DFT results

- In₃AlP₄ (No. 215): HSE06 calculated smallest direct gap 2.01 eV, calculated SOC-corrected band gap 1.98 eV [measured: In3AlP4 (alloy, P63mc): band gap = 2.05 eV (nanostructure, 300 K, cathodoluminescence)]
- umangite (Cu₃Se₂), ion: Cu, by: vacancy, directions: 1: a learned potential (on structures that it relaxed and DFT didn't) activation energy for copper migration by the vacancy mechanism along the most favourable path, from a machine-learned interatomic potential 0.39 eV
- Sb₂Te₃ (No. 62): diffusion Monte Carlo on cohesion (with LDA's fixed nodes, against r2SCAN+rVV10) DMC correction to the cohesive energy -0.16 eV/atom
- VNi₁₅Sn₄ (No. 123): r2SCAN magnetization M 0.0 μB per atom
- LaCr₂Si₂C (No. 123): PBEsol (remark: the magnetic order is undecided) site magnetic moment (max.) 0.23 μB, J_s 0.06 T, spin polarization ratio at the Fermi energy (absolute value) 8 %, lowest energy among non-FM spin configurations, referenced to FM 1 meV per magnetic atom
- cubic ZrO₂ (No. 225): r2SCAN volume per atom 11 Å³/atom [measured: volume = 11.34 Å³/atom (diffraction)]
- Mg4ZnO5 (I4/m): HSE06 calculated band gap 5.2 eV
- Rb₂SnO₂ (No. 2): DD-r2SCANH with spin-orbit coupling difference between the lowest direct and fundamental band gaps (E_dir − E_g) in DD-r2SCANH 0.00 eV
- (111̄)-oriented α-Zn₂V₂O₇ surface: r2SCAN ionization energy 7.6 eV
- Zr₃GaO (No. 63): r2SCAN crystal density 7.04 g cm⁻³, decomposition energy ΔE_d (compound minus competing phases) -2 meV per atom, crystal binding energy relative to isolated atoms 6.04 eV/atom, electronic DOS g(E_F) 0.47 per eV per atom
- (201)-oriented TaFePd₆ surface (No. 123): r2SCAN WF 4.9 eV
- BeB₂C₂ (No. 59): r2SCAN magnetization M 0.0 μB per atom
- BaSe₂O₅ (No. 14): HSE06 calculated smallest direct gap 4.92 eV
- Sc3Co2Ge3 (Cmcm): r2SCAN magnetization M 0.0 μB per atom
- Fe₅Ga₂Si (No. 59): r2SCAN magnetization M 0.0 μB per atom
- Li₃Zn₃Ti₆O₁₆ (No. 4), gap: HSE06, wavelength: 589, thickness: 500: r2SCAN+U with independent particles and HSE06's gap, at long wavelengths static refractive index in the independent-particle approximation 2.18, independent-particle birefringence Δn in the long-wavelength limit 0.037
- Co₃Ni (No. 221): r2SCAN crystal density 9.14 g cm⁻³, decomposition energy ΔE_d (compound minus competing phases) 14 meV per atom, crystal binding energy relative to isolated atoms 4.72 eV/atom, electronic DOS g(E_F) 0.73 per eV per atom
- BaSiF₆ (No. 148): r2SCAN volume per atom 13 Å³/atom [measured: BaSiF6 (R-3m): volume = 13.08 Å³/atom (diffraction)]
- downeyite (SeO₂): the RPA on formation and cohesion (on r2SCAN's orbitals) RPA cohesive energy 3.18 eV/atom, energy of formation from the elements within the RPA -0.75 eV/atom [measured: formation enthalpy = -225.35 kJ/mol (298 K)]
- Heusler Co₂FeIn (No. 225): r2SCAN modulus of elasticity in shear 74 GPa, Young's modulus of elasticity 194 GPa
- KNiSbO₄ (No. 8): r2SCAN+U magnetization M 0.0 μB per atom
- Mn₂CoSi (No. 119): r2SCAN heat of formation -0.3 eV/atom
- (210)-oriented ZrAuIn surface (No. 216): r2SCAN surface energy γ 1.8 J/m²
- NaSrAs (No. 189): HSE06 heat of formation -1.0 eV/atom